Computed values

| Crystal | Symmetry | Case | Theory | Volume [Å³ per atom] | measured |
|---|---|---|---|---|---|
| Pt5CdAs | P4/mmm, no. 123 | - | DFT-r2SCAN | 16.4 | - |
| Be2CrF6 | I4/m, no. 87 | - | r²SCAN+U | 14.2 | - |
| ArFeF4 | P21/c, no. 14 | - | r²SCAN+U | 17.7 | - |
| Cs2WO4 | C2/m | - | DFT-HSE06 | 24.1 | - |
| monoclinic silver(I,III) oxide | - | - | DFT-r2SCAN | 13.5 | volume = 13.33 Å³/atom (diffraction) |
| BaHSeI | C2/m | - | DFT-r2SCAN | 35.8 | - |
| Na2Ni12As7 | P-6, no. 174 | - | DFT-r2SCAN | 13.4 | - |
| K2ReBr6 | P21/c | - | DFT-PBE | 34.5 | K2ReBr6 (Fm-3m): volume = 31.65 Å³/atom (diffraction) |
| VCl3 (vanadium(III) chloride) | R-3c, no. 167 | - | r²SCAN+rVV10 | 20.7 | VCl3 (R-3): volume = 22.62 Å³/atom (diffraction) |
| MgSiO3 (magnesium metasilicate) | Pnma, no. 62 | - | DFT-PBE | 8.4 | volume = 8.14 Å³/atom (298 K, diffraction) |
| KAl2PS6 | I422, no. 97 | - | DFT-r2SCAN | 27.5 | - |
| TiGe2O6 | P42/mnm, no. 136 | - | DFT-r2SCAN | 9.7 | - |
| NaLi2Fe3O6 | C2/m, no. 12 | - | DFT-r2SCAN | 9.4 | - |
| SiB4S4 | I-4 | - | DFT-r2SCAN | 13.3 | - |
| Th6O3N3Te8 | P-4m2, no. 115 | spin polarisation off | r²SCAN+rVV10 | 24.1 | - |
| La3AlCl3 | Pm-3m, no. 221 | spin polarisation off | DFT-r2SCAN | 31.1 | - |
| PdPtBe2 | P21 | - | DFT-r2SCAN | 11.7 | - |
| RbCu3O4 | Cmmm, no. 65 | - | r²SCAN+rVV10 | 15.6 | - |
| tetragonal terbium oxyhydroxide | - | - | DFT-r2SCAN | 10.6 | - |
| Ti3Ni4Al | Im-3m, no. 229 | - | DFT-PBE | 13.3 | - |
| CaPbSiO5 | P-1, no. 2 | - | DFT-r2SCAN | 13.1 | - |
| Ge2O3Cl2 | R-3 | - | r²SCAN+D4 | 19.6 | - |
| Fe2HfN3 | R3m | - | DFT-r2SCAN | 11.3 | - |
| SrNb3O6 | P6322, no. 182 | - | DFT-r2SCAN | 14.3 | - |
| Li7Ag5Se6 | P-4m2 | - | DFT-r2SCAN | 19.4 | - |
| CaRh2In | Fm-3m | - | DFT-r2SCAN | 17.6 | - |
| Lu3PS3 | Pm-3m | - | DFT-r2SCAN | 22.5 | - |
| Ca2MgAs2 | Cmc21, no. 36 | - | DFT-r2SCAN | 25.3 | - |
| Cu3Au-type HfPt3 | - | - | DFT-r2SCAN | 16.1 | HfPt3 (P63/mmc): volume = 15.83 Å³/atom (diffraction) |
| KWF7 | R3 | - | r²SCAN+U | 16.6 | - |
| γ-CsPbI3 | Pnma | - | r²SCAN+rVV10 | 46.7 | volume = 47.46 Å³/atom (295 K, diffraction) |
| DyPtSi | Pnma | - | DFT-r2SCAN | 18.5 | volume = 18.26 Å³/atom (diffraction) |